Simulation summary

We ran MACE-MPA-0 (machine-learned potential) on AlGaPAs (Pmm2) (1 + 1 superlattice) and found that its volume is 22.1 Å³ per atom.
We ran PW91 on the aluminum gallium arsenide AlGaAs2 (P3m1) (superlattice period 3 + 3) and found that its volume is 23.7 Å³ per atom.
When NbTaSrLi2O7 (P4/mmm) (superlattice period 2 + 2) is calculated with SevenNet-0 (machine-learned potential), the volume is 12.3 Å³ per atom.
We ran DFT (PBEsol) on the zirconium tungsten nitride ZrWN2 (P-6m2) and found that its volume is 11.0 Å³ per atom.
We ran PET-MAD-S 1.6 (machine-learned potential) on PbSi2Ge3 (Imm2) and found that its volume is 24.3 Å³ per atom.
When intermetallic PdRuFe4 (Cmmm) (superlattice period 1 + 1) is calculated with DFT (PBE), the volume is 13.0 Å³ per atom.
We ran PET-MAD-S 1.6 (machine-learned potential) on the tantalum niobium molybdenum arsenide TaNbMo2As4 (P-1) (superlattice period 2 + 2) and found that its volume is 17.1 Å³ per atom.
We ran DFT-LDA on Pb2CSn (P-4m2) and found that its volume is 24.9 Å³ per atom.
Experiment gives AuMg (Pm-3m) a volume of 17.31 Å³/atom (diffraction). When CsCl-type AuMg is calculated with DFT (PBEsol), the volume is 17.2 Å³ per atom.
Experiment gives WO3 (P21/c) a volume of 13.22 Å³/atom (diffraction). When WO3 (Pm-3m) is calculated with PET-OMAD-S (machine-learned potential), the volume is 13.8 Å³ per atom.
We ran PBE+D3(BJ) on WMoSe2Te2 (P-6m2) (superlattice period 1 + 1) and found that its volume is 21.9 Å³ per atom.
In experiments on MoO3 (Pnma), the volume is 12.69 Å³/atom (diffraction). When cubic molybdic anhydride is calculated with revPBE, the volume is 14.1 Å³ per atom.
When NiPtGeSi (Pm) is calculated with MACE-MPA-0 (machine-learned potential), the volume is 14.5 Å³ per atom.
We ran DFT (PBEsol) on Mg2SeS (P4/mmm) (superlattice period 1 + 1) and found that its volume is 18.8 Å³ per atom.
When Ga2Al2Se3S3 (P1) (1 + 1 superlattice) is calculated with PET-OMat-S (machine-learned potential), the volume is 24.5 Å³ per atom.
We ran DFT (PBEsol) on the lithium scandium selenide LiScSe2 (P-6m2) and found that its volume is 23.6 Å³ per atom.